Crystal; Space group; System; Theory; Remark; Maximum zone-center phonon frequency (no LO-TO splitting) [cm⁻¹]; experiment
cobalt silicide (CoSi); Pnma, No. 62; biaxially strained by -2.4% in the (001) plane; MACE-MPA-0 (machine-learned potential); without LO-TO splitting; 410; unstrained CoSi (B20 cubic, P213): highest zone-centre phonon = 423.4 cm⁻¹ (single crystal, 40 K, inelastic neutron scattering)
ZnSiN2; I-42d, No. 122; -; DFT-HSE06; without LO-TO splitting; 903; -
lanthanum silver oxide (La2Ag2O5); C2/m, No. 12; under 4 GPa pressure; PET-OMAD-S (machine-learned potential); without LO-TO splitting; 538; -
intermetallic MoTa2W3; P4/mmm, No. 123; -; EAM (force field); without LO-TO splitting; 202; -
Mg4HfGeO8; F-43m, No. 216; -; DFT-PBEsol; without LO-TO splitting; 807; -
Fr3LuF6; I4/m; -; PET-MAD-S 1.6+D3(BJ) (machine-learned potential); without LO-TO splitting; 454; -
Sc2SbTe; R-3m, No. 166; in the Sc2SbSe lattice; DFT-PBEsol; without LO-TO splitting; 271; -
Sc3In2Al2N7; R-3m; +2% biaxial strain in the (0001) plane; DFT-PBEsol; without LO-TO splitting; 660; -
indium aluminum nitride (In4AlN5); Imm2, No. 44; -; SevenNet-l3i5 (machine-learned potential); without LO-TO splitting; 655; -
hafnium cobalt zinc germanide (Hf2CoZnGe2); P3m1, No. 156; -; MACE-MPA-0 (machine-learned potential); without LO-TO splitting; 251; -
ZrPt2S2Se4; C2/m, No. 12; -; r²SCAN+D3(BJ); without LO-TO splitting; 316; -
KRbIn2As2O; Cm; +0.75% shear strain between [010] and [100]; DFT-PBEsol; without LO-TO splitting; 563; -